| Compound | Space group | Method | Average volume per atom [Å^3/atom] | experimental value |
|---|---|---|---|---|
| cubic Mn | P4₁32 | CHGNet 0.3.0 (machine-learned potential) | 11.0 | Mn (I-43m): volume 12.20 Å³/atom (diffraction) |
| triclinic ScGaAl₂P₄ | P1 | GFN1-xTB (tight binding) | 21.4 | - |
| tetragonal NiFe | P4/mmm | MACE-MPA-0 (machine-learned potential) | 11.5 | - |
| cubic ScAuGe | F-43m | GGA-PBEsol | 19.8 | ScAuGe (P63mc): volume 18.34 Å³/atom (diffraction) |
| monoclinic ordered Sn₀.₇₅Si₀.₂₅O₂ | P2 | MACE-MPA-0 (machine-learned potential) | 11.1 | - |
| tetragonal NaTlGa₂Te₄ | I422 | r²SCAN | 30.2 | - |
| LaScAs2O8 | I-4m2 | GGA-PBE | 13.8 | - |
| InAlNSb | P3m1 | GGA-PBEsol | 21.3 | - |